First-principles data

Task: estimate the DFT (r2SCAN) result for trigonal BaMnP$_{2}$S$_{8}$ [P$\bar{3}$, no. 147] (temp. 300 K).
Answer: median free path (heat carriers) 9.8 nm, median speed (heat carriers) 2.2 km/s and median lifetime (heat carriers) 4.4 ps

Q: What does DFT (r2SCAN) give for rhombohedral ordered PbZr$_{0.5}$Ti$_{0.5}$O$_{3}$ [R3m, no. 160] (remark: has imaginary modes)?
A: The static dielectric constant is 124.0.
In the lab, PbZr0.5Ti0.5O3 (alloy, P4mm) shows a static permittivity of 641 (298 K, capacitance bridge).

Q: What does DFT (r2SCAN) give for Ba3CaSi2O8 [P-3m1]?
A: The volume is 15.3 Å³/atom.

Q: What does r2SCAN+U give for rhombohedral RbFe(SeO$_{3}$)(SeO$_{4}$) [R$\bar{3}$m, no. 166]?
A: The bulk modulus is 22 GPa.